DFT results

Calculations on an atomically thin sheet of InGaSSe with PBE+D4 yield an ionization potential (IP) of 5.7 eV. With PBEsol, we obtain for SrLaGaO$_4$ (I4mm) (under uniaxial strain of +2% in the [110] direction, other dimensions fixed) an electron effective mass m* of 0.66 m_e. With PBEsol, we obtain for rock-salt CdS (remark: doubtful: it includes the strain energy of another functional's geometry) an energy relative to wurtzite of 82.74 meV per atom. Calculations on Ag$_2$CuSn (Pmm2) (uniaxially strained by +1% along [001]) with PET-OMat-S (machine-learned potential) yield a strain energy of 0.248 meV per atom and a uniaxial stress (tension positive) of 0.385 GPa. Calculations on rhombohedral BaTiO$_3$ (-3% (0001) biaxial strain) with rigid-ion Morse (force field) (remark: doubtful) yield a strain energy of 29.62 meV per atom and a mean in-plane stress (negative in compression) of -13.05 GPa. Experiment gives unstrained GaSb (F-43m) a shear modulus of 34.2 GPa (isotropic average of measured elastic constants) and a Young's modulus of 85 GPa (polycrystal, 298 K). With PET-OMat-S (machine-learned potential), we obtain for 2H-GaSb (at the lattice parameters of AlSb) a Voigt–Reuss–Hill shear modulus of 27.17 GPa, a modulus of elasticity (Hill average) of 66.96 GPa, an elastic stiffness constant C$_{11}$ of 80.52 GPa, an elastic stiffness constant C$_{12}$ of 26.85 GPa, an elastic stiffness constant C$_{13}$ of 17.45 GPa and an elastic stiffness constant C$_{33}$ of 90.64 GPa. Calculations on Li$_3$VTe$_4$ (Pm-3m) with PET-OMat-S (machine-learned potential) (remark: without LO-TO splitting) yield a highest-frequency Γ mode without LO–TO splitting of 261 cm^-1. With PBE+D3(BJ), we obtain for Zn₃SSeTe (P3m1, no. 156) (-1.5% biaxial strain in the (0001) plane) a calculated E$_g$ of 0.4 eV. Calculations on HfNbN$_2$ (P-6m2) with r2SCAN yield a calculated E$_g$ of 0.0 eV. Measurements on YN (Fm-3m) find a smallest direct gap of 1.45 eV (powder, optical absorption edge). Calculations on rock-salt YN (Fm-3m) with PBEsol (remark: doubtful: the gap is so narrow that the bands may be crossed or inverted) yield a calculated smallest direct gap of 0.454 eV. Calculations on SnGe$_6$Si (P3m1) (under uniaxial strain of +3% in the [0001] direction, other dimensions fixed) with PBEsol yield a strain energy of 9.053 meV per atom and a uniaxial stress (tension positive) of 3.996 GPa. Calculations on CrFeCuGa (P4mm) (at a pressure of 8 GPa) with PBE yield a density of states N(E) averaged over approximately E$_F$ ± 0.4 eV of 0.801 states/eV per atom and a largest local magnetic moment (spin contribution) of 2.932 Bohr magnetons. With PBE, we obtain for Ga$_5$Al$_2$P$_2$As$_5$ (R3m) an E$_{form}$ of -0.4 eV per atom. Calculations on GaAl3O6 (R-3) (R-3 order with 50% unlike pairs) with SevenNet-0+D3(BJ) (machine-learned potential) yield a total energy with respect to the R3-ordered phase of 2.600 meV per atom. With PET-OMAD-S (machine-learned potential), we obtain for Si$_5$C$_3$Ge$_2$ (R3m) (+1% (0001) biaxial strain) a V/N of 14 Å^3/atom. With r2SCAN, we obtain for ZrSiC$_2$ (P3m1) (+2% (0001) biaxial strain) a V/N of 14 Å^3/atom. Calculations on GeSSe (P3m1) with LDA yield an elastic stiffness constant C$_{44}$ of 12.61 GPa. Calculations on Pt$_6$GeSi$_2$ (P31m) (+2.25% (0001) biaxial strain) with PBEsol (remark: doubtful: the cell's symmetry or starting geometry may have kept it from a lower structure) yield a c-axis length of 3.373 Å, a crystal density of 16.23 g/cc, a mean nearest-neighbour (NN) spacing of 2.440 Å, a d$_{min}$(Si–first shell) of 2.376 Å, a longest Si–X distance (X = first-shell neighbor) of 2.376 Å and a strain perpendicular to the (0001) plane of -3.420 %. Calculations on GeS$_2$ (Ibam) with PET-OMAD-S+D3(BJ) (machine-learned potential) (remark: doubtful: it relaxed to a cell whose proportions differ from the given one's by over 8%; without LO-TO splitting) yield a highest-frequency Γ mode without LO–TO splitting of 447 cm^-1. Calculations on MoAsI (Pnma) (at 6 GPa) with PBE+D3(BJ) yield a density of states N(E) averaged over approximately E$_F$ ± 0.4 eV of 0.527 states/eV per atom. Calculations on Co4InTl (P-6m2) (at 4 GPa) with r2SCAN yield a magnetic moment of 1.0 μB/atom. With PBE, we obtain for an atomically thin sheet of HfZrSe$_4$ (uniaxial ε = +3% along the shortest lattice translation) a conduction band minimum below the vacuum level of 5.2 eV. Calculations on an atomically thin sheet of YZrCl$_2$ (under an in-plane biaxial strain of +3.6%) with LDA yield a density of states N(E) averaged over approximately E$_F$ ± 0.2 eV of 0.971 states/eV per atom. With r²SCAN+rVV10, we obtain for MnS (I-4m2) (-2.25% (001) biaxial strain) a magnetic moment of 0.0 μB/atom. As measured, unstrained InGaZnO4 (R-3m) has an electron mass of 0.2 m_e (Seebeck coefficient against carrier density). With PBE, we obtain for InGaZnO$_4$ (R3m) (-1.5% (0001) biaxial strain) an electron effective mass m* of 0.19 m_e. Calculations on CuIn$_2$Sn$_2$ (C2/c) with PBEsol yield a d$_{min}$(Sn–first shell) of 2.718 Å and a longest Sn–X distance (X = first-shell neighbor) of 3.236 Å. With PET-OMat-S (machine-learned potential), we obtain for Ga2AlP2As (P3m1) an E$_{form}$ of -0.4 eV per atom. With SevenNet-l3i5 (machine-learned potential), we obtain for TiZr$_2$Zn (R-3m) a V/N of 20 Å^3/atom. With r2SCAN, we obtain for cubic perovskite CsCaF3 (Pm-3m) (remark: doubtful) a hole effective mass m$_h$* harmonically averaged over directions of 3.588 m_e. Calculations on VWMoSi$_6$ (Fmm2) (under +6.75% shear between [100] and [010]) with PET-MAD-S 1.6 (machine-learned potential) yield a strain energy of 38.89 meV per atom and a τ of 13.92 GPa. Calculations on GeSi$_2$O$_6$ (C222) (uniaxially strained by -0.8% along [001]) with PBEsol yield a strain energy of 0.232 meV per atom and a uniaxial stress (tension positive) of -0.580 GPa. With SevenNet-0 (machine-learned potential), we obtain for Hf$_3$SiO$_8$ (I-42m) an E$_{form}$ of -3.3 eV per atom.